Experiment gives MoO3 (Pnma) a volume of 12.69 Å³/atom (diffraction). Calculations on the molybdenum oxide MoO3 (Cmcm, orthorhombic) with HSE06 yield a V/N of 14.2 Å^3/atom. Calculations on the scandium tungsten nitride ScW3N6 (C2/m, monoclinic) (NM calculation) with r2SCAN yield a V/N of 12.0 Å^3/atom. Calculations on Hf6Ge7Se7 (P2/c, monoclinic) with r2SCAN+rVV10 yield a V/N of 19.4 Å^3/atom. With r2SCAN, we obtain for the palladium vanadium oxide Pd2VO6 (P4_2/mnm, tetragonal) a V/N of 10.3 Å^3/atom. Calculations on the Nb-Ag compound Nb3Ag (P4/nmm, tetragonal) with r2SCAN yield a V/N of 17.9 Å^3/atom. Calculations on the calcium ruthenium silicide Ca3Ru4Si4 (I4/mmm, tetragonal) with r2SCAN yield a V/N of 18.5 Å^3/atom. Calculations on Cs2AsSe2 (C2/m, monoclinic) with HSE06+D3 yield a V/N of 36.8 Å^3/atom. Calculations on Na2Ba5Mg3H18 (R-3) with r2SCAN yield a V/N of 15.1 Å^3/atom. With r2SCAN, we obtain for Sc15VRu8OsPt7 (R3m, rhombohedral) a V/N of 16.6 Å^3/atom. Calculations on Zn2AlSiPSe4 (C222, orthorhombic) with r2SCAN yield a V/N of 22.5 Å^3/atom. With r2SCAN, we obtain for the yttrium zinc selenide Y2ZnSe4 (R-3m, rhombohedral) a V/N of 27.1 Å^3/atom. With r2SCAN+rVV10, we obtain for PbSn3Nb4O12F4 (P2/c) a V/N of 13.6 Å^3/atom. Calculations on the zirconium titanium boride ZrTiB4 (P6/mmm, hexagonal) with r2SCAN yield a V/N of 9.4 Å^3/atom. With HSE06, we obtain for NASICON-type TlTi2(PO4)3 a V/N of 13.2 Å^3/atom. Calculations on La8Gd8Al16O47 (Pm) with r2SCAN yield a V/N of 10.8 Å^3/atom. Calculations on Ga4SbP3 (P6_3mc, hexagonal) with r2SCAN+rVV10 yield a V/N of 22.0 Å^3/atom. Calculations on the beryllium hafnium zirconium telluride Be2HfZrTe2 (P2_1/m, monoclinic) with r2SCAN+rVV10 yield a V/N of 20.2 Å^3/atom. With r2SCAN+rVV10, we obtain for Ca6(BrO)2(O2)5 (P-1, triclinic) a V/N of 14.3 Å^3/atom. Calculations on the barium yttrium iron oxide Ba2YFeO5 (P2_1/c, monoclinic) with r2SCAN+U yield a V/N of 16.7 Å^3/atom. Calculations on the Ba-Sr-Pd compound BaSrPd (Pnma, orthorhombic) with r2SCAN yield a V/N of 37.0 Å^3/atom. Calculations on SbB3O6 (R32, rhombohedral) with HSE06 yield a V/N of 14.3 Å^3/atom. Calculations on Gd2BeB2O7 (P-42_1m, tetragonal) with r2SCAN yield a V/N of 10.0 Å^3/atom. Calculations on YInSe3 (R3m) with vdW-DF3-opt2 yield a V/N of 28.4 Å^3/atom. Calculations on GeSe2 (P2_1/c, monoclinic) with r2SCAN+D4 yield a V/N of 28.0 Å^3/atom.